DFT results

MACE-MPA-0 (machine-learned potential) gives cubic LiAgS (lithium silver sulfide) (space group #216) a longitudinal sound speed in the polycrystalline material of 3.940 km/s, a shear sound speed (polycrystalline) of 1.886 km/s and an elastic-constant Debye temperature TD of 239.3 K. DFT (LDA) gives MgZn3SSe3 (space group Pm) a CBM effective mass of 0.13 m0. GFN1-xTB (tight binding) predicts that trigonal Al2PAs (space group #156) (+1.2% equibiaxial strain in (0001)) has a strain-induced change in total energy of 2.823 meV per atom and an average in-plane stress (σxx + σyy)/2 (tensile > 0) of 1.734 GPa. DFT-PBEsol predicts that CaF2-type nickel disilicide (+3% [001] uniaxial strain) has a density of states within about 0.2 eV of the Fermi energy of 0.297 states/eV per atom, an average electron speed at the Fermi level of 6.624 10⁵ m/s, a strain-induced change in total energy of 2.951 meV per atom and an axial stress under uniaxial loading (tensile positive) of 2.744 GPa. DFT-PBE gives Ge3C (space group P63mc) a wavenumber of the lowest-lying optical phonon at the Brillouin zone centre (negative if imaginary) of 53.07 1/cm. vdW-DF2 gives rhombohedral Ru4GeSi3 (space group #146) (-1.5% equibiaxial strain in (0001)) (remark: doubtful: the gap is so narrow that the bands may be crossed or inverted) a theoretical minimum direct band gap of 0.228 eV. PBE+D3(BJ) gives Mo2S2SeTe (space group P3m1) (-3% biaxial strain in the (0001) plane) a wavenumber of the lowest-lying optical phonon at the Brillouin zone centre (negative if imaginary) of 35.71 1/cm. revPBE gives cubic Co3NiV8 intermetallic (space group #221) (remark: doubtful) a magnetization M of 0.00 μB per atom. BLYP gives cubic MgZn13 intermetallic (space group #226) a density of states within about 0.4 eV of the Fermi energy of 0.154 states/eV per atom. AM05 gives tetragonal Fe5B2Si (space group #140) a magnetization M of 1.10 μB per atom. In the lab, it shows a saturation moment per atom of 1.169 μB (tetragonal Cr5B3-type, powder, 10 K, M(H) magnetisation). DFT-PBE gives cubic Ba2TiRuO6 (barium titanium ruthenium oxide) (space group #225) (starting from the Fm-3m structure) an electronic density of states at the Fermi level N(EF) of 0.234 states/eV per atom, a spin polarization around the Fermi energy of -99.92 % and a maximum atom-resolved spin moment of 1.351 Bohr magnetons. PET-MAD-S 1.6 (machine-learned potential) predicts that TaNbAsP (space group Imm2) (-2% biaxial strain in the (001) plane) has a cell volume per atom of 16.3 Å^3/atom. DFT-PBE predicts that hcp cadmium has a density of states within about 0.2 eV of the Fermi energy of 0.245 states/eV per atom. PET-MAD-S 1.6 (machine-learned potential) predicts that a freestanding sheet of Al2SeS has an average in-plane Young's modulus of the sheet of 80.30 N/m. DFT-PBEsol predicts that tetragonal In3GaTe4 (indium gallium telluride) (space group #97) (-2.4% [001] uniaxial strain, lateral dimensions fixed) has a strain-induced change in total energy of 3.915 meV per atom and an axial stress under uniaxial loading (tensile positive) of -1.782 GPa. DFT-PBEsol predicts that monoclinic LiV2O4 (lithium vanadium oxide) (space group #11) (-4.5% [001] uniaxial strain, lateral dimensions fixed) has a magnetization M of 0.42 μB per atom. DFT-PBEsol predicts that tetragonal La2FeCoSi2 (lanthanum iron cobalt silicide) (space group #115) (-0.75% equibiaxial strain in (001)) has a cell volume per atom of 19.0 Å^3/atom. PBE+D3(BJ) gives SnTi3N4Cl4 (space group Cmm2) (remark: doubtful) a CBM effective mass of 0.68 m0. GW (G0W0@PBE) predicts that zinc metagermanate ilmenite has a theoretical minimum direct band gap of 4.532 eV. DFT-PBEsol predicts that AuCu3-type lanthanum tristannide has a theoretical Eg of 0.00 eV. Experiment gives it a band gap of 0 eV (a metal, no gap). MACE-MPA-0 (machine-learned potential) gives rhombohedral Li2TaNbO6 (lithium tantalum niobium oxide) (space group #148) (+1.6% equibiaxial strain in (0001)) a strain-induced change in total energy of 4.258 meV per atom and an average in-plane stress (σxx + σyy)/2 (tensile > 0) of 3.777 GPa. PBE+D3(BJ) gives trigonal TiSSe (space group #164) a C33 of 40.95 GPa, a C44 of 5.88 GPa and a Poisson's ratio (Voigt–Reuss–Hill average) of 0.314. PET-OMat-S (machine-learned potential) gives trigonal GaIn2AsSb2 (space group #156) (+2% [1-100] uniaxial strain, lateral dimensions fixed) (remark: without LO-TO splitting) a highest optical phonon frequency at Γ of 194 1/cm. DFT (LDA) predicts that MnFe2Al (space group R-3m) (+1% biaxial strain in the (11-20) plane) has a maximum atom-resolved spin moment of 1.993 Bohr magnetons, a strain-induced change in total energy of 3.281 meV per atom and an average in-plane stress (σxx + σyy)/2 (tensile > 0) of 4.921 GPa. DFT-PBE gives trigonal Ga3N2Sb (space group #156) a density of states within about 0.4 eV of the Fermi energy of 0.183 states/eV per atom. rigid-ion Morse (force field) predicts that monoclinic MgZnO2 (magnesium zinc oxide) (space group #12) (-1% [001] uniaxial strain) has a strain-induced change in total energy of 0.802 meV per atom and an axial stress under uniaxial loading (tensile positive) of -2.769 GPa. DFT-PBE predicts that tetragonal BaMn2Bi2 intermetallic (space group #139) (fixed BaMn2Sb2 cell) has a density of states within about 0.2 eV of the Fermi energy of 0.855 states/eV per atom, a spin polarization around the Fermi energy of -47.38 % and a maximum atom-resolved spin moment of 3.329 Bohr magnetons. When unstrained BaMn2Bi2 (ThCr2Si2-type, I4/mmm) is measured, the ordered moment is 3.83 μB (single crystal, for Mn, 4 K, single-crystal neutron diffraction). DFT-PBEsol predicts that a sheet of Hf3S5Se (remark: without LO-TO splitting) has a highest optical phonon frequency at Γ of 319 1/cm. DFT-PBEsol predicts that rhombohedral Cd2SiGeO6 (space group #148) has a calculated density of 7.136 g/cm³, a mean NN distance of 1.906 Å, a unit-cell edge length a of 5.175 Å, a unit-cell parameter c of 12.69 Å and an average Si-site bond length (6 nearest neighbors) of 1.826 Å. DFT-PBEsol gives PdPt3 (space group Pm-3m) a C44 of 92.17 GPa, a Poisson's ratio (Voigt–Reuss–Hill average) of 0.377, a longitudinal sound speed in the polycrystalline material of 4.356 km/s, a shear sound speed (polycrystalline) of 1.934 km/s and an elastic-constant Debye temperature TD of 264.4 K. DFT-PBE predicts that tetragonal Hf4WN5 (hafnium tungsten nitride) (space group #139) has a cell volume per atom of 11.4 Å^3/atom. DFT-PBE gives trigonal GaAlN2 (gallium aluminum nitride) (space group #156) a hole conductivity effective mass (directional harmonic mean) of 0.660 m0.